Computed values

[r2SCAN] LaBiOS₂ (P2₁/m): crystal density = 6.08 g/cm³, formation energy with respect to competing phases = -7 meV atom⁻¹, cohesive energy Ec = 4.94 eV per atom
[r²SCAN+rVV10] Cd2Al6Te11 (P1): crystal density = 4.87 g/cm³, formation energy with respect to competing phases = 2 meV atom⁻¹, cohesive energy Ec = 3.32 eV per atom
[r2SCAN] Pd₈InB (P3̄1m): crystal density = 11.06 g/cm³, formation energy with respect to competing phases = -11 meV atom⁻¹, cohesive energy Ec = 4.49 eV per atom, DOS at the Fermi level = 0.31 per eV per atom
[r2SCAN] FePd₆ (C2/m): volume per atom = 14.6 A^3/atom
[r2SCAN] Mg₂Zn₃Sb₄O₁₅ (P3c1): volume per atom = 10.8 A^3/atom
[r2SCAN] Rb₃Nb₈O₁₂ (P4mm): volume per atom = 15.2 A^3/atom
[an estimate of Ce³⁺'s light (r²SCAN+U ΔSCF and a learned potential's force constants)] Ba₂Ca₃Si₂N₆ (C2/c): estimated Stokes shift of the Ce³⁺ emission = 0.61 eV, estimated FWHM of each of the two Ce³⁺ emission bands at 300 K = 324 meV
[r2SCAN] Cu2CdO4 (Fddd): heat of formation = -0.80 eV per atom